Q: What does PBE give for PbZrO3 (space group Pm-3m) (under an applied pressure of 5 GPa)?
A: The average volume per atom is 14.4 Å^3/atom.
As measured, PbZrO3 (Pbam) at ambient pressure has a volume of 14.27 Å³/atom (100 K, diffraction).

Q: What does PBE give for half-Heusler MgNiBi (remark: without LO-TO splitting)?
A: The maximum zone-center phonon frequency (no LO-TO splitting) is 215 cm⁻¹.